{"compound": "NiSi3P4", "space_group": "I-42m", "system": "-3% biaxial strain in the (001) plane", "method": "DFT (PBEsol)", "remark": "without LO-TO splitting", "highest optical phonon frequency at Γ [1/cm]": 523}
{"compound": "ScCu", "space_group": "Pm-3m", "system": "on the lattice of YCu", "method": "DFT (PBEsol)", "remark": "without LO-TO splitting", "highest optical phonon frequency at Γ [1/cm]": 122}
{"compound": "AuCu3-type In3Sc", "space_group": "Pm-3m", "system": "on the lattice of YIn3", "method": "DFT (PBEsol)", "remark": "without LO-TO splitting", "highest optical phonon frequency at Γ [1/cm]": 163}
{"compound": "NiAs-type SnPt", "method": "DFT (PBEsol)", "remark": "without LO-TO splitting", "highest optical phonon frequency at Γ [1/cm]": 190}
{"compound": "VTa3C4", "space_group": "Cmmm", "method": "SevenNet-l3i5 (machine-learned potential)", "remark": "without LO-TO splitting", "highest optical phonon frequency at Γ [1/cm]": 674}
{"compound": "PdS", "space_group": "P63/mmc", "method": "DFT-LDA", "remark": "without LO-TO splitting", "highest optical phonon frequency at Γ [1/cm]": 227, "measured": "PdS (tetragonal PdS, P42/m): highest zone-centre phonon 400.1 cm⁻¹ (ceramic, 10 K, Raman scattering)"}
{"compound": "hexagonal close-packed Re", "system": "at 8 GPa", "method": "DFT (PBEsol)", "remark": "without LO-TO splitting", "highest optical phonon frequency at Γ [1/cm]": 119}
{"compound": "Mo2Ti", "space_group": "I4/mmm", "method": "DFT (PBE)", "remark": "without LO-TO splitting", "highest optical phonon frequency at Γ [1/cm]": 259}
{"compound": "InYN2", "space_group": "P-4m2", "method": "DFT (PBEsol)", "remark": "without LO-TO splitting", "highest optical phonon frequency at Γ [1/cm]": 559}
{"compound": "Co6NbTi", "space_group": "P-6m2", "method": "SevenNet-l3i5 (machine-learned potential)", "remark": "without LO-TO splitting", "highest optical phonon frequency at Γ [1/cm]": 274}
{"compound": "AlCuTe2", "space_group": "R-3m", "method": "DFT (PBEsol)", "remark": "without LO-TO splitting", "highest optical phonon frequency at Γ [1/cm]": 308}
{"compound": "rock-salt TiC", "space_group": "Fm-3m", "system": "+2.25% shear strain between [110] and [001]", "method": "DFT (PBEsol)", "remark": "without LO-TO splitting", "highest optical phonon frequency at Γ [1/cm]": 552}
{"compound": "InCu2Au", "space_group": "P-3m1", "method": "PET-OMAD-S (machine-learned potential)", "remark": "without LO-TO splitting", "highest optical phonon frequency at Γ [1/cm]": 210}
{"compound": "ordered In0.5Al0.5N", "space_group": "P3m1", "method": "DFT (PBE)", "remark": "without LO-TO splitting", "highest optical phonon frequency at Γ [1/cm]": 689}
{"compound": "Cu2BaSe2", "space_group": "I4/mmm", "system": "-0.5% biaxial strain in the (001) plane", "method": "DFT (PBEsol)", "remark": "without LO-TO splitting", "highest optical phonon frequency at Γ [1/cm]": 185}
{"compound": "Ag2Lu", "space_group": "I4/mmm", "method": "DFT (PBEsol)", "remark": "without LO-TO splitting", "highest optical phonon frequency at Γ [1/cm]": 142}